Compound & Symmetry & System & measured & Functional & Remark & Result \\
\hline
NaSb$_3$O$_4$Br$_2$ & Amm2 & - & - & DD-RSH-CAM+SOC & - & calculated band gap 2.9 eV \\
LaNiO$_6$Br & P312 & FM configuration & - & PBEsol+SOC & - & magnetic moment 0.2 μ_B/atom \\
V & Im-3m & -2% biaxial strain in the (111) plane & unstrained V (Im-3m): band gap = 0 eV (a metal, no gap) & HSE & - & calculated band gap 0.0 eV \\
In4GaScN6 & P3 & - & - & r²SCAN & - & directional harmonic mean hole mass ⟨1/m$_h$*⟩⁻¹ 0.504 m_0 \\
CdPb$_2$ZnO$_4$ & Imm2 & at 2.5 GPa & - & DFT-LDA & - & m$_e$* 0.23 m_0 \\
C4H12Br4FeAs & F-43m & at 3 GPa & - & rVV10 & - & magnetic moment 0.2 μ_B/atom \\
BaCaO2 & P4/nmm & - & - & PET-OMat-S (machine-learned potential) & without LO-TO splitting & highest-frequency Γ mode without LO–TO splitting 461 1/cm \\
HfTiRh$_6$In$_4$ & Amm2 & - & - & r²SCAN & - & maximum distance from Rh to its first-shell neighbors 3.429 Å \\
Be2Si2P3Sb & C2 & on the lattice of Be2Si2P3As & - & HSE & - & calculated band gap 1.2 eV \\
TaCo$_2$Ni & I-4m2 & under +4.5% shear between [100] and [001] & - & SOGGA & - & magnetic moment 0.4 μ_B/atom \\
SbO$_2$IF$_8$ & P2$_1$/c & at 2 GPa & - & HSE06+D3(BJ) & - & lowest Γ-point phonon frequency excluding acoustic modes (imaginary reported as negative) 44.68 1/cm \\
RhGa$_2$ & P4/mmm & keeping the CoGa$_2$ lattice & - & r²SCAN & - & average DOS within approximately ±0.2 eV of the Fermi level 0.372 states/eV per atom; mean Fermi speed 8.318 10⁵ m/s \\
Ta$_4$Ti$_5$ & I4/mmm & - & - & GGA-PBEsol & - & average volume per atom 17 Å3/atom \\
ullmannite-type IrBiSe & - & ε_[111] = +1.6%, uniaxial & - & r²SCAN & - & directional harmonic mean hole mass ⟨1/m$_h$*⟩⁻¹ 0.353 m_0; E(ε) − E(0) 2.874 meV atom⁻¹; uniaxial stress (+ tensile, − compressive) 2.710 GPa \\
wurtzite-stannite Cu$_2$ZnSiSe$_4$ & - & at 1 GPa & - & GGA-PBEsol & - & energy at which optical absorption first reaches 10 per micrometre 2.243 eV; reflectivity at 589 nm 31.90 %; optical constant n at 589 nm 3.558; imaginary part of the refractive index at 589 nm 0.352; optical constant n at 193 nm 1.993; imaginary part of the refractive index at 193 nm 2.174 \\
Li$_2$CrBr$_4$ & C2/m & -0.8% equibiaxial strain in (010) & - & PBEsol+DMFT & - & largest screened d-shell local moment in the paramagnetic phase 3.988 μ_B; largest instantaneous d-shell moment m$_{inst}$ 4.044 μ_B \\
ZnHgSSe & P3m1 & - & - & HSE & - & average volume per atom 25 Å3/atom \\
CrNi6As & P4/mmm & - & - & MVS & - & calculated band gap 0.0 eV \\
Hf$_2$Ir$_3$CuSi$_4$ & P-4m2 & - & - & HSEsol & - & average volume per atom 15 Å3/atom \\
Ca8Co & Fm-3m & +0.75% uniaxial strain along [110] & - & r²SCAN & - & E(ε) − E(0) 0.213 meV atom⁻¹; uniaxial stress (+ tensile, − compressive) 0.216 GPa \\
PdNb$_2$Te$_6$ & C2/m & uniaxial ε_[010] = -4.5%, ε$_⊥$ = 0 & - & HSE & - & average DOS within approximately ±0.2 eV of the Fermi level 0.158 states/eV per atom \\
LiAgB$_2$S$_4$ & I-4 & under +2.25% shear between [110] and [001] & - & GGA-PBEsol & - & m$_e$* 0.45 m_0 \\
Hg$_3$STe$_2$ & Imm2 & - & - & PET-OMAD-S (machine-learned potential) & without LO-TO splitting & highest-frequency Γ mode without LO–TO splitting 245 1/cm \\
Hf$_2$SnS$_5$Se & P3m1 & +3% biaxial strain in (0001), no Poisson relaxation & - & r2SCAN+D3(BJ) & - & m$_e$* 0.61 m_0 \\